PBEsol predicts that Fe4InNaO8 (F-43m, #216) (remark: not the ground state; doubtful) has a highest spin magnetic moment among all atomic sites of 3.613 μB.
AM05 gives ST12 germanium a mean atomic volume of 21 Å3/atom. When Ge (P43212) is measured, the volume is 20.45 Å³/atom (diffraction).
PET-OMat-S (machine-learned potential) gives InGaAsBi (Pmm2) a mean atomic volume of 32 Å3/atom.
PBE gives tetragonal zirconium oxide (remark: doubtful) a directionally averaged hole effective mass (harmonic mean) of 1.579 m_e.
PBEsol predicts that vacancy-ordered double perovskite potassium hexachlorotitanate (+1.6% [110] uniaxial strain) has a density of 2.436 g/cm3, a mean NN distance of 2.577 Å, a shortest Ti nearest-neighbour distance of 2.329 Å, a largest Ti–ligand distance in the first coordination shell of 2.336 Å and a mean ε_trans of -0.432 %. Measurements on unstrained K2TiCl6 (Fm-3m) find a density of 2.4 g/cm³ (298 K).
TPSS predicts that Ag4GaMn2Si (R-3m, #166) has a net magnetization of 1.0 μ_B/atom.
PBE+D3(BJ) predicts that As2BiCl2Sb (P-6m2, #187) has a mean atomic volume of 23 Å3/atom.
PET-OMat-S (machine-learned potential) predicts that HfZrO4 (P-4m2) (+6.75% shear strain between [001] and [110]) has a strain-induced change in total energy of 2.567 meV per atom and a σ_shear of 1.080 GPa.
PET-OMAD-S (machine-learned potential) gives MoNb2W2 (C2/m, #12) a mean atomic volume of 16 Å3/atom.
PBE predicts that HfMoSe4 (P-6m2, #187) (under 6 GPa pressure) has a calculated energy gap of 0.0 eV.
PBE predicts that Al2CoIr (Fm-3m, #225) (in the LiIrAl2 lattice) has a net magnetization of 0.1 μ_B/atom.
PBE gives BiCuInZr (P4/nmm, #129) a mean atomic volume of 21 Å3/atom.
AM05 predicts that Hf5N6Ti (P4/mmm, #123) (+1% [100] uniaxial strain) has a mean atomic volume of 11 Å3/atom.
PBE+D4 gives AlAs4GaIn2 (Pmm2, #25) (remark: doubtful: the gap is so narrow that the bands may be inverted) an average electron effective mass of 0.03 m_e.
MACE-MPA-0 (machine-learned potential) gives Ag2BiO6Sb (R3, #146) (remark: doubtful: it relaxed to a cell whose proportions differ from the given one's by over 8%) a formation enthalpy of -1.0 eV atom⁻¹.
PBEsol predicts that Ag3Sb (Pm-3m, #221) has a density of states within about 0.2 eV of the Fermi energy of 0.294 states/eV per atom.